Calculations on hexagonal BaAuAs [P$\bar{6}$m2] with HSE06 yield a calculated E$_{g}$ of 0.00 eV. With GW (G0W0@r2SCAN), we obtain for tetragonal ZnGa$_{2}$GeN$_{4}$ [I$\bar{4}$2m] a calculated E$_{g}$ of 3.24 eV. Experiment gives ZnGa2GeN4 (alloy, P63mc) a band gap of 3.02 eV. With HSE06, we obtain for orthorhombic Ba$_{11}$InSb$_{9}$ [Iba2] a calculated E$_{g}$ of 1.24 eV. Calculations on rhombohedral C$_{9}$H$_{27}$Si$_{3}$Sn [R32] with r2SCAN+rVV10 yield a calculated E$_{g}$ of 3.98 eV. With HSE06, we obtain for monoclinic V$_{2}$Te$_{3}$ [C2/m] a calculated E$_{g}$ of 0.28 eV. With HSE06, we obtain for rhombohedral NaBaY(BO$_{3}$)$_{2}$ [R$\bar{3}$] a calculated E$_{g}$ of 5.63 eV. Calculations on trigonal K$_{2}$SnAs$_{2}$Se$_{6}$ [P$\bar{3}$] with HSE06 yield a calculated E$_{g}$ of 1.34 eV. With HSE06, we obtain for triclinic Mn$_{3}$OF$_{5}$ [P$\bar{1}$] a calculated E$_{g}$ of 1.60 eV. Calculations on orthorhombic CaHoCuSe$_{2}$S [Cmcm] with r2SCAN (remark: 4f levels left out) yield a calculated E$_{g}$ of 1.33 eV. With HSE06, we obtain for orthorhombic MnO(SO$_{4}$) [Pnma] a calculated E$_{g}$ of 1.96 eV. With HSE06, we obtain for cubic Cs$_{2}$LiSmBr$_{6}$ [Fm$\bar{3}$m] (remark: 4f levels left out) a calculated E$_{g}$ of 5.19 eV. With HSE06, we obtain for Ni6AsP [Amm2] a calculated E$_{g}$ of 0.00 eV. With HSE06, we obtain for hexagonal YHPo [P$\bar{6}$m2] a calculated E$_{g}$ of 2.02 eV. Calculations on orthorhombic AgAu [Pmma] with HSE06 yield a calculated E$_{g}$ of 0.00 eV. Calculations on rhombohedral Y$_{3}$Ag$_{3}$TiS$_{8}$ [R$\bar{3}$m] with HSE06 yield a calculated E$_{g}$ of 1.71 eV. With r2SCAN, we obtain for rhombohedral gallium technetium oxide GaTc3O12 [R3c] a calculated E$_{g}$ of 3.74 eV. Calculations on Na3CeMn2Se6 [C2/m] with r2SCAN yield a calculated E$_{g}$ of 0.00 eV. Calculations on cubic K$_{2}$PrZr(PO$_{4}$)$_{3}$ [P2$_{1}$3] with HSE06 (remark: 4f levels left out) yield a calculated E$_{g}$ of 6.44 eV. Calculations on monoclinic K$_{5}$NaH$_{6}$ [C2/m] with HSE06 yield a calculated E$_{g}$ of 4.30 eV. Calculations on monoclinic Rb$_{2}$MnMoN$_{4}$ [C2] with HSE06 yield a calculated E$_{g}$ of 0.20 eV. Calculations on Ag4InSn [F-43m] with r2SCAN yield a calculated E$_{g}$ of 0.00 eV. With GW (G0W0@r2SCAN), we obtain for tetragonal lithium yttrium borohydride [P$\bar{4}$2m] a calculated E$_{g}$ of 9.05 eV. Calculations on triclinic C$_{14}$H$_{13}$N$_{4}$O$_{6}$V [P$\bar{1}$] with r2SCAN+rVV10 yield a calculated E$_{g}$ of 1.57 eV. Calculations on Mo3Te4S2 [P3m1] with HSE06 yield a calculated E$_{g}$ of 0.00 eV.